First-principles data

Crystal; Symmetry; System; Functional; Remark; Result; measured
MnFe3; C2/m, no. 12; -; RPBE; -; net spin moment 0.00 μ_B/atom; -
Sr4MnVO8; Cmmm; -; PBE+U; -; net spin moment 0.00 μ_B/atom; -
B3As2Sb; P3m1; -2.4% uniaxial strain along [0001], other dimensions held; DFT (PBEsol); -; "average nearest-neighbour interatomic distance 2.066 Å; minimum first-shell distance around As 2.018 Å; maximum distance from As to its first-shell neighbors 2.113 Å"; -
rock-salt InSb; Fm-3m, no. 225; biaxially strained by +1% in the (001) plane; DFT (r2SCAN); -; average volume per atom 28.6 Å³/atom; unstrained InSb (F-43m): volume = 33.98 Å³/atom (diffraction)
Sn2Ge3Se3Te2; R3m; -1.2% uniaxial strain along [010]; PET-OMAD-S (machine-learned potential); -; average volume per atom 25.3 Å³/atom; -
PbVGe2; R3m; on the lattice of PbSiGe2; DFT (PBE); -; net spin moment 0.76 μ_B/atom; -
ordered PdGe0.5Si0.5; P21/m, no. 11; biaxially strained by -1.2% in the (001) plane; optB88-vdW; -; mean density of states in a window of roughly ±0.2 eV centred on EF 0.263 states/eV per atom; -
TaNb5AsP5; Cm, no. 8; biaxially strained by +1.5% in the (010) plane; DFT (PBEsol); -; "energy relative to the unstrained structure 6.901 meV per atom; average in-plane normal stress (+ tensile, − compressive) 4.706 GPa"; -
ordered Sc0.5Al0.5N; C2/m, no. 12; -; BLYP; doubtful: it includes the strain energy of another functional's geometry; E − E(Cm ordering) -18.20 meV per atom; -
ordered Cd0.75Zn0.25Te0.5Se0.5; Amm2, no. 38; -2.4% [001] uniaxial strain; DFT (PBEsol); -; "reciprocal of the direction-averaged inverse hole effective mass 0.152 m_e; energy relative to the unstrained structure 1.529 meV per atom; tension-positive uniaxial stress -0.623 GPa"; -
GeSc2Se2Te2; R3m, no. 160; -; rev-vdW-DF2; -; "mass density 5.036 g/cm³; average nearest-neighbour interatomic distance 2.723 Å; a 3.966 Å; c-axis length 41.81 Å; avg. NN distance at the Sc site (6 neighbors) 2.824 Å"; -
CrTeO6; P4mm, no. 99; -; PET-OMat-S (machine-learned potential); -; "C44 5.58 GPa; νH 0.342"; -